Relaxed structures from a DFT study of Ir on Sb's site in Sb2S3 (Pnma)

They can include metastable forms and reference structures, such as a clean host or a free molecule. Learned potentials proposed many of the starting structures, and made any amorphous part.

A periodic cell (IrS36Sb23), relaxed in r2SCAN+rVV10 with forces of up to 0.21 eV/Å left:
60
Lattice="0 0 -11.2231 0 -11.4668 0 -11.522 0 0" pbc="T T T"
Sb -1.691 -6.966 -10.637
Sb -9.471 -6.89 -10.628
Sb -5.571 -7.014 -10.482
S -10.403 -0.887 -10.544
S -2.203 -1.487 -10.13
S -5.851 -1.543 -9.998
S -1.462 -9.384 -9.813
S -9.606 -9.251 -9.798
S -5.635 -9.242 -9.438
Sb -0.115 -2.304 -9.028
S -3.597 -6.458 -8.779
S -11.386 -6.291 -8.834
S -7.609 -6.327 -8.797
Sb -3.961 -2.703 -8.832
Sb -7.686 -2.535 -8.595
Sb -7.564 -8.302 -7.254
S -3.942 -0.627 -7.317
S -0.165 -0.476 -7.282
S -7.905 -0.446 -7.313
Sb -3.684 -8.393 -7.19
Sb -11.384 -8.254 -7.212
S -6.082 -3.38 -6.769
S -9.733 -3.468 -6.467
S -2.004 -3.508 -6.516
S -5.61 -7.29 -6.009
S -1.786 -7.188 -5.957
S -9.472 -7.134 -5.983
Sb -5.908 -1.156 -5.571
Sb -2.092 -1.204 -5.581
Sb -9.808 -1.171 -5.506
Sb -0.114 -4.541 -4.861
Sb -3.914 -4.651 -4.69
Sb -7.879 -4.588 -4.716
S -11.381 -9.965 -4.559
S -3.647 -10.143 -4.473
S -7.62 -10.046 -4.542
S -4.067 -2.319 -3.923
S -7.772 -2.288 -3.793
S -0.136 -2.315 -3.765
Sb -9.48 -8.835 -3.305
Sb -5.635 -9.062 -3.235
Sb -1.762 -8.95 -3.227
S -9.699 -5.169 -3.015
S -5.866 -5.236 -2.972
S -2.083 -5.194 -3.035
S -5.634 -11.068 -1.796
S -9.585 -10.795 -1.708
S -1.469 -10.911 -1.578
Sb -9.739 -3.049 -1.573
Sb -5.888 -3.199 -1.473
Sb -2.068 -3.145 -1.459
S -11.386 -8.021 -1.091
S -7.47 -8.083 -1.047
S -3.721 -8.116 -1.027
S -0.121 -4.247 -0.334
S -3.928 -4.329 -0.212
S -7.84 -4.164 -0.232
Sb -7.57 -10.356 -0.056
Ir -11.249 -10.125 -0.102
Sb -3.513 -10.366 0.001

A periodic cell (IrS36Sb23, charge +2), relaxed in r2SCAN+rVV10 with forces of up to 0.14 eV/Å left:
60
Lattice="0 0 -11.2231 0 -11.4668 0 -11.522 0 0" pbc="T T T"
Sb -9.61 -6.812 -10.568
Sb -1.884 -6.802 -10.57
Sb -5.753 -6.92 -10.463
S -9.649 -1.412 -10.163
S -5.83 -1.421 -10.176
S -1.975 -1.409 -10.158
S -9.808 -9.274 -9.813
S -1.648 -9.256 -9.79
S -5.766 -9.264 -9.555
Sb -7.733 -2.537 -8.92
Sb -3.877 -2.52 -8.916
Sb -0.04 -2.495 -8.884
S -11.49 -6.269 -8.762
S -7.716 -6.428 -8.724
S -3.802 -6.427 -8.731
S -3.881 -0.541 -7.353
Sb -11.494 -8.292 -7.262
S -7.71 -0.554 -7.349
S -0.025 -0.512 -7.342
Sb -7.681 -8.402 -7.142
Sb -3.802 -8.405 -7.131
S -9.634 -3.456 -6.605
S -5.778 -3.472 -6.598
S -1.941 -3.457 -6.619
S -5.738 -7.297 -5.955
S -9.582 -7.234 -5.955
S -1.875 -7.214 -5.991
Sb -9.632 -1.197 -5.608
Sb -5.794 -1.206 -5.615
Sb -1.951 -1.203 -5.612
Sb -3.845 -4.565 -4.855
Sb -7.693 -4.564 -4.849
Sb -0.005 -4.554 -4.843
S -3.777 -10.054 -4.45
S -11.514 -10.042 -4.467
S -7.707 -10.076 -4.41
S -7.702 -2.316 -3.851
S -3.858 -2.317 -3.856
S -0.029 -2.305 -3.847
Sb -5.751 -8.895 -3.267
Sb -9.611 -8.825 -3.282
Sb -1.885 -8.818 -3.312
S -9.61 -5.197 -3.09
S -5.774 -5.236 -3.112
S -1.928 -5.212 -3.087
S -5.697 -10.936 -1.739
S -9.858 -10.766 -1.588
S -1.657 -10.746 -1.566
Sb -9.599 -3.184 -1.559
Sb -5.763 -3.228 -1.572
Sb -1.932 -3.197 -1.569
S -7.654 -7.99 -1.056
S -3.829 -7.954 -1.034
S -11.503 -7.906 -1.03
S -11.518 -4.286 -0.291
S -7.682 -4.314 -0.296
S -3.841 -4.319 -0.289
Sb -7.686 -10.242 -0.059
Sb -3.767 -10.204 -0.053
Ir -11.5 -9.97 -0.085

A periodic cell (IrS36Sb23, charge -2), relaxed in r2SCAN+rVV10 with forces of up to 0.19 eV/Å left:
60
Lattice="0 0 -11.2231 0 -11.4668 0 -11.522 0 0" pbc="T T T"
Sb -9.54 -6.853 -10.65
Sb -1.766 -6.931 -10.697
S -10.448 -0.75 -10.708
Sb -5.62 -7.023 -10.527
S -2.325 -1.422 -10.22
S -6.062 -1.52 -10.036
S -1.52 -9.357 -9.875
S -9.688 -9.227 -9.863
S -5.706 -9.238 -9.444
Sb -11.158 -2.377 -9.066
Sb -4.065 -2.628 -9.003
S -11.436 -6.294 -8.854
S -3.64 -6.455 -8.803
S -7.678 -6.365 -8.813
Sb -7.986 -2.796 -8.721
Sb -7.6 -8.343 -7.289
S -7.829 -0.691 -7.301
S -3.929 -0.642 -7.294
S -11.483 -0.542 -7.262
Sb -3.722 -8.382 -7.216
Sb -11.425 -8.257 -7.223
S -1.954 -3.552 -6.458
S -5.809 -3.565 -6.402
S -9.645 -3.524 -6.337
S -5.654 -7.281 -6.049
S -1.821 -7.162 -5.985
S -9.513 -7.132 -6.022
Sb -1.998 -1.255 -5.613
Sb -5.815 -1.267 -5.55
Sb -9.672 -1.183 -5.517
Sb -7.771 -4.603 -4.675
Sb -3.913 -4.586 -4.701
Sb -0.147 -4.582 -4.669
S -7.67 -10.013 -4.574
S -11.438 -9.896 -4.579
S -3.683 -10.099 -4.5
S -3.895 -2.29 -3.761
S -7.693 -2.346 -3.67
S -0.087 -2.312 -3.686
Sb -9.513 -8.756 -3.376
Sb -1.833 -8.862 -3.267
Sb -5.674 -9.054 -3.237
S -9.667 -5.193 -2.93
S -5.786 -5.232 -2.912
S -1.993 -5.176 -2.898
S -5.701 -11.076 -1.838
S -9.649 -10.715 -1.792
S -1.54 -10.858 -1.648
Sb -9.696 -3.065 -1.57
Sb -5.847 -3.163 -1.445
Sb -2.011 -3.065 -1.362
S -11.459 -7.931 -1.152
S -3.773 -8.08 -1.057
S -7.508 -8.047 -1.075
Ir -11.331 -10.064 -0.192
S -3.901 -4.314 -0.172
S -11.52 -4.188 -0.196
S -7.782 -4.207 -0.211
Sb -7.664 -10.344 -0.098
Sb -3.537 -10.42 -0.017

A periodic cell (IrS36Sb23, charge -1, atomic moments summing to 0.5 μB), relaxed in r2SCAN+rVV10 with forces of up to 0.25 eV/Å left:
60
Lattice="0 0 -11.2231 0 -11.4668 0 -11.522 0 0" pbc="T T T"
Sb -9.485 -6.875 -10.611
Sb -1.694 -6.925 -10.647
S -10.479 -0.825 -10.604
Sb -5.577 -6.997 -10.471
S -2.257 -1.473 -10.107
S -5.907 -1.512 -10.049
S -1.479 -9.349 -9.824
S -9.626 -9.243 -9.804
S -5.64 -9.234 -9.438
Sb -0.12 -2.278 -9.069
Sb -7.848 -2.594 -8.856
S -3.605 -6.443 -8.766
S -11.39 -6.292 -8.823
S -7.614 -6.345 -8.776
Sb -4.04 -2.677 -8.846
Sb -7.563 -8.331 -7.254
S -7.825 -0.596 -7.309
S -3.97 -0.637 -7.283
S -0.135 -0.471 -7.278
Sb -3.682 -8.387 -7.188
Sb -11.384 -8.271 -7.21
S -9.711 -3.494 -6.478
S -5.894 -3.51 -6.491
S -2.001 -3.508 -6.508
S -5.612 -7.293 -6.006
S -1.779 -7.18 -5.965
S -9.471 -7.147 -5.993
Sb -9.747 -1.194 -5.573
Sb -2.071 -1.222 -5.57
Sb -5.9 -1.232 -5.535
Sb -7.862 -4.582 -4.76
Sb -3.99 -4.596 -4.773
Sb -0.155 -4.568 -4.783
S -11.387 -9.936 -4.553
S -3.642 -10.11 -4.474
S -7.628 -10.035 -4.536
S -7.785 -2.317 -3.76
S -3.956 -2.322 -3.799
S -0.114 -2.322 -3.74
Sb -9.475 -8.807 -3.317
Sb -5.642 -9.042 -3.231
Sb -1.771 -8.904 -3.24
S -9.711 -5.189 -2.995
S -5.854 -5.239 -2.999
S -2.033 -5.211 -3.001
S -5.643 -11.052 -1.802
S -9.603 -10.758 -1.718
S -1.488 -10.873 -1.596
Sb -9.726 -3.094 -1.581
Sb -5.856 -3.206 -1.496
Sb -2.031 -3.177 -1.502
S -11.397 -7.965 -1.09
S -7.469 -8.06 -1.044
S -3.728 -8.088 -1.026
S -7.794 -4.227 -0.253
S -0.072 -4.234 -0.253
S -3.925 -4.324 -0.218
Sb -7.584 -10.338 -0.062
Ir -11.281 -10.09 -0.118
Sb -3.514 -10.351 -0.005

A periodic cell (IrS36Sb23, charge +1, atomic moments summing to 0.8 μB), relaxed in r2SCAN+rVV10 with forces of up to 0.19 eV/Å left:
60
Lattice="0 0 -11.2231 0 -11.4668 0 -11.522 0 0" pbc="T T T"
Sb -1.653 -6.965 -10.62
Sb -9.436 -6.874 -10.58
Sb -5.543 -6.998 -10.471
S -10.375 -0.905 -10.539
S -2.229 -1.477 -10.145
S -5.893 -1.511 -10.028
S -1.428 -9.393 -9.803
S -9.581 -9.289 -9.807
S -5.634 -9.291 -9.511
Sb -0.145 -2.285 -9.033
S -3.611 -6.497 -8.763
S -7.574 -6.368 -8.768
S -11.353 -6.325 -8.799
Sb -3.995 -2.666 -8.84
Sb -7.726 -2.502 -8.618
S -3.978 -0.606 -7.32
S -0.188 -0.471 -7.28
S -7.928 -0.425 -7.313
Sb -3.668 -8.427 -7.152
Sb -11.366 -8.302 -7.196
Sb -7.558 -8.343 -7.189
S -6.115 -3.37 -6.788
S -9.765 -3.468 -6.488
S -2.037 -3.501 -6.544
S -5.591 -7.303 -5.982
S -9.459 -7.16 -5.971
S -1.766 -7.223 -5.966
Sb -5.947 -1.152 -5.586
Sb -2.124 -1.213 -5.591
Sb -9.833 -1.18 -5.514
Sb -0.15 -4.543 -4.873
Sb -7.909 -4.574 -4.745
Sb -3.947 -4.637 -4.702
S -11.352 -9.981 -4.524
S -7.585 -10.024 -4.512
S -3.637 -10.127 -4.438
S -4.09 -2.313 -3.922
S -7.799 -2.292 -3.796
S -0.165 -2.322 -3.777
Sb -9.46 -8.8 -3.299
Sb -5.604 -8.989 -3.247
Sb -1.729 -8.927 -3.206
S -2.109 -5.211 -3.052
S -9.732 -5.189 -3.038
S -5.889 -5.24 -2.996
S -5.613 -11.027 -1.779
S -9.583 -10.787 -1.7
S -1.433 -10.903 -1.571
Sb -9.753 -3.094 -1.582
Sb -5.907 -3.22 -1.48
Sb -2.086 -3.171 -1.471
S -11.349 -8.009 -1.076
S -7.472 -8.026 -1.078
S -3.678 -8.092 -1.027
S -0.144 -4.269 -0.326
S -3.952 -4.34 -0.21
S -7.856 -4.2 -0.235
Sb -7.466 -10.28 -0.086
Ir -11.188 -10.127 -0.096
Sb -3.485 -10.348 -0.007

A periodic cell (IrS36Sb23, charge -4), relaxed in r2SCAN+rVV10:
60
Lattice="0 0 -11.2231 0 -11.4668 0 -11.522 0 0" pbc="T T T"
S -10.501 -0.789 -10.785
Sb -9.55 -6.861 -10.744
Sb -1.791 -6.998 -10.649
Sb -5.652 -7.088 -10.463
S -2.305 -1.427 -10.175
S -9.736 -9.278 -10.071
S -6.032 -1.503 -10.006
S -1.517 -9.423 -9.933
S -5.79 -9.329 -9.535
Sb -11.134 -2.374 -9.065
Sb -4.047 -2.633 -8.981
S -7.817 -6.455 -8.856
S -11.337 -6.405 -8.892
S -3.674 -6.47 -8.799
Sb -7.973 -2.788 -8.708
Sb -10.983 -8.417 -7.294
S -7.792 -0.681 -7.295
S -3.9 -0.662 -7.263
S -11.442 -0.54 -7.28
Sb -8.025 -8.387 -7.175
Sb -3.72 -8.222 -6.899
S -1.91 -3.551 -6.452
S -5.79 -3.556 -6.364
S -9.625 -3.492 -6.324
S -5.516 -7.059 -5.763
S -1.896 -7.059 -5.787
S -9.553 -6.935 -5.832
Sb -5.728 -1.274 -5.467
Sb -2.002 -1.281 -5.547
Sb -9.629 -1.135 -5.546
Sb -3.928 -4.723 -4.716
Sb -7.778 -4.586 -4.655
S -3.714 -10.098 -4.564
S -7.723 -9.975 -4.599
S -11.439 -9.894 -4.628
Sb -0.176 -4.587 -4.638
S -3.856 -2.278 -3.747
S -0.075 -2.304 -3.674
S -7.667 -2.322 -3.632
Sb -1.848 -8.807 -3.388
Sb -5.686 -8.967 -3.328
Sb -9.552 -8.76 -3.333
S -9.646 -5.178 -2.9
S -5.77 -5.214 -2.876
S -1.977 -5.166 -2.856
S -5.689 -11.053 -1.936
S -9.665 -10.783 -1.885
S -1.635 -10.9 -1.758
Sb -9.69 -3.042 -1.56
Sb -5.806 -3.128 -1.449
S -0.021 -7.961 -1.261
Sb -1.988 -3.041 -1.336
S -7.503 -8.089 -1.182
S -3.791 -8.068 -1.06
Ir -11.357 -10.11 -0.324
Sb -7.61 -10.37 -0.162
S -3.878 -4.296 -0.159
S -11.505 -4.196 -0.191
S -7.752 -4.155 -0.204
Sb -3.572 -10.43 -0.108

A periodic cell (IrS36Sb23, charge -3, atomic moments summing to 0.5 μB), relaxed in r2SCAN+rVV10 with forces of up to 0.22 eV/Å left:
60
Lattice="0 0 -11.2231 0 -11.4668 0 -11.522 0 0" pbc="T T T"
S -10.471 -0.775 -10.754
Sb -1.791 -6.969 -10.667
Sb -9.555 -6.866 -10.67
Sb -5.652 -7.053 -10.47
S -2.321 -1.435 -10.211
S -9.713 -9.267 -9.967
S -6.041 -1.519 -10.028
S -1.514 -9.391 -9.896
S -5.786 -9.283 -9.48
Sb -11.14 -2.374 -9.066
Sb -4.055 -2.645 -8.993
S -11.403 -6.334 -8.865
S -3.646 -6.48 -8.801
S -7.752 -6.4 -8.814
Sb -7.973 -2.801 -8.706
S -7.806 -0.684 -7.303
S -3.911 -0.661 -7.29
S -11.461 -0.544 -7.269
Sb -7.83 -8.355 -7.19
Sb -11.264 -8.288 -7.194
Sb -3.707 -8.355 -7.075
S -1.933 -3.564 -6.463
S -5.796 -3.566 -6.385
S -9.632 -3.5 -6.333
S -5.556 -7.213 -5.959
S -1.806 -7.153 -5.951
S -9.545 -6.996 -5.924
Sb -1.986 -1.281 -5.591
Sb -5.775 -1.273 -5.531
Sb -9.642 -1.152 -5.528
Sb -7.775 -4.588 -4.673
Sb -3.911 -4.63 -4.69
Sb -0.159 -4.58 -4.659
S -7.7 -9.977 -4.592
S -11.431 -9.874 -4.603
S -3.681 -10.106 -4.543
S -7.679 -2.329 -3.66
S -3.873 -2.285 -3.748
S -0.08 -2.304 -3.683
Sb -5.672 -9.008 -3.298
Sb -1.849 -8.835 -3.319
Sb -9.531 -8.743 -3.331
S -9.657 -5.181 -2.921
S -5.778 -5.221 -2.9
S -1.982 -5.178 -2.888
S -5.676 -11.051 -1.892
S -9.661 -10.74 -1.838
S -1.594 -10.871 -1.707
Sb -9.689 -3.054 -1.56
Sb -5.832 -3.147 -1.438
Sb -2.003 -3.051 -1.345
S -11.497 -7.953 -1.207
S -7.497 -8.059 -1.13
S -3.791 -8.067 -1.042
Ir -11.352 -10.089 -0.256
S -3.893 -4.314 -0.175
S -11.509 -4.195 -0.2
S -7.771 -4.192 -0.208
Sb -3.562 -10.412 -0.062
Sb -7.64 -10.341 -0.117

A periodic cell (IrS36Sb23), relaxed in r2SCAN+rVV10 with forces of up to 0.33 eV/Å left:
60
Lattice="0 0 -11.2231 0 -11.4668 0 -11.522 0 0" pbc="T T T"
Sb -5.752 -7.008 -10.537
Sb -1.84 -6.901 -10.258
Sb -9.67 -6.896 -10.247
S -9.63 -1.511 -10.167
S -5.791 -1.472 -10.159
S -1.942 -1.519 -10.159
S -5.795 -9.326 -9.619
Sb -7.705 -2.587 -8.915
Sb -3.861 -2.59 -8.907
Sb -0.018 -2.649 -8.905
S -9.867 -8.98 -8.758
S -1.647 -8.975 -8.786
S -3.967 -6.291 -8.661
S -7.561 -6.28 -8.641
S -11.508 -6.217 -8.528
S -7.695 -0.574 -7.366
S -3.852 -0.576 -7.371
S -0.008 -0.637 -7.411
Sb -7.758 -8.324 -7.24
Sb -3.793 -8.336 -7.246
Ir -11.521 -8.128 -7.187
S -9.598 -3.494 -6.599
S -5.764 -3.48 -6.575
S -1.929 -3.499 -6.614
S -1.873 -7.233 -5.967
S -9.663 -7.243 -5.934
S -5.715 -7.133 -5.734
Sb -1.916 -1.231 -5.654
Sb -9.628 -1.224 -5.643
Sb -5.774 -1.221 -5.614
S -0.015 -9.807 -5.247
Sb -11.509 -4.609 -4.845
Sb -7.668 -4.593 -4.836
Sb -3.851 -4.586 -4.832
S -7.65 -9.989 -4.496
S -3.864 -10.001 -4.533
S -7.697 -2.315 -3.851
S -0.007 -2.347 -3.867
S -3.831 -2.311 -3.84
Sb -1.854 -8.762 -3.724
Sb -9.664 -8.793 -3.632
Sb -5.747 -8.575 -3.6
S -9.595 -5.256 -3.093
S -1.915 -5.262 -3.093
S -5.758 -5.191 -3.066
S -9.737 -10.958 -2.049
S -1.828 -10.932 -1.998
S -5.718 -10.946 -1.814
Sb -9.588 -3.257 -1.537
Sb -1.906 -3.266 -1.544
Sb -5.75 -3.185 -1.531
S -7.824 -8.04 -0.968
S -3.681 -8.031 -0.89
S -11.515 -8.036 -0.749
Sb -11.519 -10.463 -0.356
S -11.496 -4.398 -0.297
S -7.656 -4.336 -0.284
S -3.838 -4.338 -0.288
Sb -3.865 -10.356 -0.205
Sb -7.587 -10.334 -0.222

A periodic cell (IrS36Sb23, charge +2), relaxed in r2SCAN+rVV10 with forces of up to 0.15 eV/Å left:
60
Lattice="0 0 -11.2231 0 -11.4668 0 -11.522 0 0" pbc="T T T"
Sb -1.851 -6.827 -10.379
Sb -5.597 -6.801 -10.285
S -2.029 -1.369 -10.281
Sb -9.685 -6.903 -10.211
S -5.796 -1.433 -10.203
S -9.579 -1.345 -10.242
S -1.798 -9.162 -9.463
S -9.782 -9.25 -9.274
S -5.933 -9.091 -9.291
Sb -7.733 -2.461 -8.891
Sb -3.863 -2.5 -8.927
Sb -0.046 -2.138 -8.89
S -3.738 -6.333 -8.588
S -7.788 -6.186 -8.468
S -11.511 -6.674 -8.439
Ir -0.121 -8.927 -7.771
Sb -7.486 -8.366 -7.384
S -3.865 -0.503 -7.404
S -7.667 -0.412 -7.381
S -0.109 -0.065 -7.374
Sb -3.794 -8.57 -7.21
S -1.891 -3.318 -6.664
S -9.675 -3.222 -6.698
S -5.78 -3.372 -6.644
S -1.671 -7.782 -6.213
S -5.585 -7.307 -5.954
S -10.336 -8.834 -5.881
Sb -5.759 -1.107 -5.636
Sb -1.984 -1.094 -5.591
Sb -9.543 -1.024 -5.605
Sb -7.699 -4.48 -4.915
Sb -3.867 -4.495 -4.927
Sb -0.019 -4.47 -4.927
S -3.839 -10.096 -4.598
S -11.343 -9.975 -4.445
S -7.629 -9.799 -4.417
S -7.734 -2.206 -3.948
S -3.835 -2.245 -3.916
S -0.018 -2.242 -3.886
Sb -1.907 -8.697 -3.737
Sb -5.655 -8.761 -3.437
S -9.603 -5.197 -3.17
S -1.913 -5.197 -3.196
S -5.812 -5.123 -3.211
Sb -9.371 -8.658 -2.86
S -1.925 -10.801 -1.898
S -9.539 -10.907 -1.782
S -5.673 -10.891 -1.824
Sb -1.895 -3.234 -1.587
Sb -9.595 -3.257 -1.537
Sb -5.782 -3.178 -1.514
S -11.475 -7.971 -0.974
S -7.681 -8.065 -0.947
S -3.865 -7.928 -0.72
S -7.659 -4.327 -0.288
S -3.866 -4.331 -0.342
Sb -3.733 -10.375 -0.201
S -11.51 -4.284 -0.238
Sb -7.6 -10.41 -0.131
Sb -0.039 -10.277 -0.098

A periodic cell (IrS36Sb23, charge +4), relaxed in r2SCAN+rVV10 with forces of up to 0.31 eV/Å left:
60
Lattice="0 0 -11.2231 0 -11.4668 0 -11.522 0 0" pbc="T T T"
Sb -1.929 -6.853 -10.463
Sb -9.738 -6.924 -10.413
Sb -5.903 -6.735 -10.363
S -1.982 -1.339 -10.283
S -9.544 -1.359 -10.23
S -5.735 -1.409 -10.184
S -1.851 -9.204 -9.507
S -9.819 -9.248 -9.352
S -5.819 -9.132 -9.181
Sb -3.802 -2.434 -8.902
Sb -7.683 -2.412 -8.835
Sb -0.007 -2.05 -8.809
S -3.783 -6.289 -8.664
S -0.027 -6.666 -8.613
S -7.76 -6.267 -8.64
Ir -0.14 -8.926 -7.883
Sb -3.949 -8.508 -7.51
Sb -7.574 -8.48 -7.407
S -0.086 -11.425 -7.328
S -7.63 -0.378 -7.326
S -3.816 -0.403 -7.346
S -9.633 -3.214 -6.682
S -5.731 -3.309 -6.634
S -1.821 -3.201 -6.614
S -1.425 -7.773 -6.072
S -5.742 -7.384 -6.052
S -11.004 -8.286 -5.756
Sb -5.703 -1.068 -5.576
Sb -1.965 -0.974 -5.553
Sb -9.453 -1.066 -5.484
Sb -7.619 -4.485 -4.917
Sb -3.798 -4.45 -4.92
Sb -11.497 -4.405 -4.926
S -7.755 -9.859 -4.519
S -3.855 -9.914 -4.488
S -11.253 -9.88 -4.375
S -7.68 -2.212 -3.918
S -3.794 -2.207 -3.897
S -11.457 -2.233 -3.778
Sb -5.792 -8.725 -3.529
S -9.541 -5.249 -3.196
S -1.896 -5.229 -3.206
S -5.731 -5.129 -3.236
Sb -2.079 -8.753 -3.086
Sb -9.414 -8.734 -2.918
S -5.766 -10.951 -1.914
S -1.879 -10.98 -1.912
S -9.517 -10.973 -1.783
Sb -1.857 -3.292 -1.571
Sb -9.558 -3.36 -1.549
Sb -5.712 -3.212 -1.485
S -11.508 -8.084 -1.025
S -3.778 -8.092 -1.037
S -7.646 -8.12 -0.801
Sb -3.793 -10.485 -0.314
S -3.825 -4.347 -0.287
Sb -7.583 -10.532 -0.169
S -7.537 -4.402 -0.236
S -11.478 -4.336 -0.224
Sb -11.472 -10.372 -0.035

A periodic cell (IrS36Sb23, charge +4, atomic moments summing to 1.5 μB), relaxed in r2SCAN+rVV10:
60
Lattice="0 0 -11.2231 0 -11.4668 0 -11.522 0 0" pbc="T T T"
Sb -1.859 -6.842 -10.396
Sb -5.641 -6.79 -10.341
S -2.025 -1.356 -10.316
Sb -9.684 -6.869 -10.185
S -5.783 -1.415 -10.21
S -9.576 -1.327 -10.244
S -1.818 -9.184 -9.419
S -9.813 -9.239 -9.263
S -5.934 -9.1 -9.324
Sb -3.854 -2.465 -8.929
Sb -7.717 -2.428 -8.868
Sb -0.045 -2.092 -8.907
S -3.766 -6.332 -8.628
S -7.777 -6.216 -8.497
S -0.015 -6.656 -8.423
Ir -0.152 -8.949 -7.75
Sb -3.834 -8.584 -7.389
Sb -7.49 -8.408 -7.395
S -3.854 -0.454 -7.392
S -7.664 -0.387 -7.365
S -0.124 -0.003 -7.364
S -5.771 -3.342 -6.664
S -1.879 -3.282 -6.667
S -9.662 -3.237 -6.703
S -1.723 -7.987 -6.257
S -5.603 -7.377 -6.012
S -10.39 -8.709 -5.871
Sb -5.754 -1.087 -5.648
Sb -2.001 -1.08 -5.569
Sb -9.521 -1.081 -5.541
Sb -7.68 -4.484 -4.92
Sb -3.843 -4.479 -4.936
Sb -0.012 -4.457 -4.942
S -3.823 -10.032 -4.54
S -11.265 -9.926 -4.443
S -7.654 -9.802 -4.398
S -7.72 -2.203 -3.939
S -3.825 -2.225 -3.922
S -0.013 -2.232 -3.88
Sb -1.887 -8.762 -3.491
Sb -5.679 -8.728 -3.439
S -9.596 -5.203 -3.19
S -1.915 -5.21 -3.211
S -5.783 -5.118 -3.223
Sb -9.359 -8.62 -2.839
S -1.878 -10.842 -1.923
S -9.551 -10.899 -1.781
S -5.686 -10.885 -1.84
Sb -1.903 -3.272 -1.57
Sb -9.601 -3.282 -1.538
Sb -5.774 -3.197 -1.5
S -11.508 -7.984 -0.99
S -7.693 -8.067 -0.892
S -3.842 -7.96 -0.755
S -3.865 -4.352 -0.312
S -7.655 -4.335 -0.283
Sb -3.762 -10.404 -0.22
S -11.517 -4.293 -0.215
Sb -7.575 -10.429 -0.124
Sb -11.485 -10.29 -0.118

A periodic cell (IrS36Sb23, charge -2), relaxed in r2SCAN+rVV10 with forces of up to 0.13 eV/Å left:
60
Lattice="0 0 -11.2231 0 -11.4668 0 -11.522 0 0" pbc="T T T"
Sb -3.799 -10.254 -11.212
Sb -5.774 -6.955 -10.555
Sb -1.855 -6.918 -10.196
S -5.791 -1.492 -10.234
S -9.632 -1.447 -10.234
S -1.938 -1.444 -10.227
Sb -9.686 -6.904 -10.141
S -5.772 -9.242 -9.576
S -9.648 -9.243 -9.462
S -1.882 -9.244 -9.453
Sb -3.859 -2.56 -8.954
Sb -7.709 -2.565 -8.948
Sb -0.018 -2.514 -8.945
S -7.67 -6.356 -8.657
S -3.868 -6.338 -8.702
S -0.005 -6.234 -8.348
S -7.7 -0.58 -7.425
S -3.841 -0.576 -7.429
S -0.009 -0.566 -7.346
Sb -3.853 -8.417 -7.179
Sb -7.637 -8.457 -7.148
S -9.599 -3.512 -6.651
S -5.766 -3.463 -6.715
S -1.926 -3.514 -6.641
Ir -0.004 -7.297 -6.223
S -5.751 -7.276 -5.979
S -9.246 -7.21 -5.788
S -2.29 -7.149 -5.796
Sb -5.767 -1.194 -5.746
Sb -9.663 -1.289 -5.551
Sb -1.875 -1.286 -5.541
Sb -11.508 -4.892 -5.047
Sb -7.685 -4.613 -4.912
Sb -3.812 -4.611 -4.917
S -0.004 -9.205 -4.83
S -7.664 -10.066 -4.577
S -3.869 -10.086 -4.587
S -7.679 -2.333 -3.902
S -3.849 -2.33 -3.896
S -0.009 -2.203 -3.865
Sb -5.761 -9.011 -3.337
Sb -9.503 -8.696 -3.292
Sb -2.042 -8.736 -3.285
S -9.579 -5.288 -3.178
S -1.928 -5.28 -3.183
S -5.758 -5.27 -3.131
S -9.638 -10.876 -1.942
S -1.906 -10.882 -1.923
S -5.762 -10.95 -1.755
Sb -9.6 -3.252 -1.673
Sb -1.886 -3.239 -1.689
Sb -5.745 -3.265 -1.618
S -0.019 -7.99 -1.138
S -7.718 -7.977 -0.961
S -3.805 -7.967 -0.926
S -11.506 -4.324 -0.398
S -7.681 -4.342 -0.365
S -3.798 -4.331 -0.369
Sb -0.001 -10.252 -0.221
Sb -7.748 -10.254 -0.031

A periodic cell (IrS36Sb23, charge -1, atomic moments summing to 0.8 μB), relaxed in r2SCAN+rVV10 with forces of up to 0.13 eV/Å left:
60
Lattice="0 0 -11.2231 0 -11.4668 0 -11.522 0 0" pbc="T T T"
Sb -5.769 -6.963 -10.496
Sb -9.615 -6.961 -10.218
Sb -1.857 -6.949 -10.183
S -9.623 -1.451 -10.235
S -5.785 -1.473 -10.232
S -1.943 -1.446 -10.224
S -5.75 -9.271 -9.587
S -9.649 -9.277 -9.481
S -1.896 -9.283 -9.472
Sb -7.698 -2.57 -8.964
Sb -3.858 -2.567 -8.966
Sb -0.017 -2.529 -8.953
S -7.639 -6.374 -8.673
S -3.862 -6.361 -8.663
S -11.512 -6.326 -8.354
S -7.698 -0.588 -7.419
S -3.838 -0.587 -7.413
S -0.003 -0.559 -7.379
Sb -7.668 -8.47 -7.128
Sb -3.86 -8.448 -7.146
S -9.595 -3.499 -6.651
S -5.765 -3.466 -6.692
S -1.929 -3.495 -6.64
Ir -0.069 -7.343 -6.24
S -5.764 -7.285 -5.978
S -9.291 -7.173 -5.816
S -2.291 -7.087 -5.806
Sb -5.766 -1.207 -5.703
Sb -9.632 -1.256 -5.595
Sb -1.885 -1.248 -5.591
Sb 0 -4.742 -4.967
S -0.004 -9.214 -4.866
Sb -7.676 -4.598 -4.915
Sb -3.846 -4.577 -4.905
S -7.678 -10.04 -4.602
S -3.864 -10.046 -4.569
S -7.684 -2.323 -3.901
S -3.848 -2.303 -3.885
S -0.004 -2.286 -3.895
Sb -5.764 -8.965 -3.35
Sb -9.481 -8.672 -3.328
Sb -2.025 -8.758 -3.194
S -9.602 -5.258 -3.176
S -1.911 -5.247 -3.174
S -5.761 -5.275 -3.128
S -9.645 -10.854 -1.962
S -1.873 -10.906 -1.937
S -5.79 -10.931 -1.791
Sb -5.744 -3.266 -1.623
Sb -9.601 -3.24 -1.628
Sb -1.887 -3.231 -1.639
S -0.032 -7.997 -1.096
S -3.8 -7.987 -1
S -7.718 -7.948 -0.937
S -7.677 -4.357 -0.359
S -11.502 -4.34 -0.363
S -3.799 -4.345 -0.367
Sb -11.509 -10.264 -0.171
Sb -7.758 -10.274 -0.076
Sb -3.805 -10.261 -0.019
